Zn4STe3 in P-43m by r2SCAN meta-GGA -> directional harmonic mean hole mass ⟨1/m<sub>h</sub>*⟩⁻¹ 0.253 m_e
orthorhombic MnAu<sub>5</sub> in Pmmn, without spin polarization by r2SCAN-L -> average DOS within approximately ±0.4 eV of the Fermi level 1.308 states/eV per atom
monoclinic C<sub>2</sub>H<sub>4</sub>N<sub>2</sub>S<sub>2</sub> in P2<sub>1</sub>/c by HSE06+D3 -> theoretical direct gap E<sub>g</sub>,dir 3.300 eV
Cu2MnHfS4 in Fmm2 by mBEEF -> largest on-site spin moment 4.276 μ_B
LiNi5 in R32, spins ferromagnetic by DFT (PBEsol) -> average DOS within approximately ±0.4 eV of the Fermi level 1.345 states/eV per atom, spin polarisation in the vicinity of the Fermi level -57.61 %, largest on-site spin moment 0.598 μ_B
tetragonal Sc<sub>2</sub>Ti<sub>2</sub>BiSb in I4mm by DFT (PBEsol) -> average volume per atom 21 A^3/atom
W2Pb2S5Se3 in P3m1, at 0.5 GPa by rev-vdW-DF2 (remark: doubtful: this method may have relaxed the cell to another structure than the given one) -> average volume per atom 21 A^3/atom
monoclinic Sn<sub>6</sub>H<sub>18</sub>F<sub>2</sub>N<sub>2</sub>Pd in C2/m by r2SCAN+rVV10+SOC (remark: doubtful) -> electron band mass 0.81 m_e
trigonal Ac<sub>2</sub>O<sub>3</sub> in P-3m1, (0001) plane strained biaxially by -1% by HSE06 hybrid DFT (remark: doubtful) -> directional harmonic mean hole mass ⟨1/m<sub>h</sub>*⟩⁻¹ 1.141 m_e
stannite Cu2ZnGeSe4 in I-42m, +2.25% biaxial strain in the (110) plane by PET-OMat-S (machine-learned potential) -> E(ε) − E(0) 7.922 meV atom⁻¹, average in-plane stress (tensile positive) 2.438 GPa
trigonal MgLaNi<sub>2</sub>Sb<sub>2</sub> in P-3m1 by r2SCAN meta-GGA -> E<sub>f</sub> -0.7 eV per atom
cubic La<sub>2</sub>AgSi in Fm-3m by r2SCAN meta-GGA (remark: doubtful: differences from other cells or methods may come from unequal k-meshes, smearings or other settings) -> G<sub>H</sub> 21.65 GPa, E<sub>Hill</sub> 58.09 GPa, elastic constant C<sub>11</sub> 84.90 GPa, elastic constant C<sub>12</sub> 49.10 GPa, elastic constant C<sub>44</sub> 24.59 GPa
tetragonal Co<sub>2</sub>MnGa in P4/mmm, P4/mmm-ordered, unlike-pair fraction 67% by PET-OMat-S (machine-learned potential) -> average volume per atom 12 A^3/atom
tetragonal Co<sub>2</sub>AgCu in P4mm by DFT (PBEsol) -> Voigt-Reuss-Hill Poisson ratio ν<sub>VRH</sub> 0.324, aggregate compressional wave velocity V<sub>P</sub> 5.142 km/s, shear sound speed (polycrystalline) 2.624 km/s, θ<sub>D</sub> from the mean sound velocity 379.4 K
cubic KAlHfTiO<sub>6</sub> in F-43m by DFT (PBEsol) -> E<sub>f</sub> -2.3 eV per atom
Li6UO6 in R-3m, +2% biaxial strain in the (0001) plane by DFT (PBEsol) -> average volume per atom 12 A^3/atom [experiment: unstrained Li6UO6 (R-3m): volume = 11.35 Å³/atom (diffraction)]